{"compound": "AgScSn", "space_group": "P-62m, #189", "system": "Pb-on-Ag substitution (Pb(Ag)), x_Pb = 16.7%", "method": "DFT-PBEsol", "average DOS within approximately ±0.4 eV of the Fermi level [states/eV per atom]": 0.558}
{"compound": "CHfN2Ti2(010)", "space_group": "Immm, #71", "system": "6.6 Å thick film", "method": "DFT-r2SCAN", "workfunction [eV]": 2.82}
{"compound": "ordered Hf0.25Zr0.75Al3", "space_group": "Amm2, #38", "method": "MACE-MPA-0 (machine-learned potential)", "E_form [eV atom⁻¹]": -0.45}
{"compound": "3R-calcium disilicide", "system": "Ni-on-Si substitution (Ni(Si)), -1.2% biaxial strain in the (0001) plane, 1/32 doping", "method": "DFT-PBEsol", "substitution energy [eV]": 1.11}
{"compound": "molybdenum disilicide (MoSi2)", "space_group": "Fmmm, #69", "method": "DFT-PBE", "volume per atom [Å³/atom]": 13.6, "experiment": "MoSi2 (I4/mmm): volume = 13.42 Å³/atom (diffraction)"}
{"compound": "β-lead(II) oxide", "space_group": "Pbcm, #57", "system": "ultrathin sheet, 4L", "method": "HSEsol", "calculated E_gap [eV]": 2.98, "experiment": "bulk PbO (massicot, Pbcm): band gap = 2.8 eV"}
{"compound": "Pb4SnS2Te3", "space_group": "R-3m", "method": "BLYP", "remark": "doubtful: it includes the strain energy of another functional's geometry", "E_form [eV atom⁻¹]": -0.42}
{"compound": "IrO3Sr", "space_group": "Cmcm, #63", "method": "RPBE", "remark": "doubtful", "average DOS within approximately ±0.4 eV of the Fermi level [states/eV per atom]": 0.500}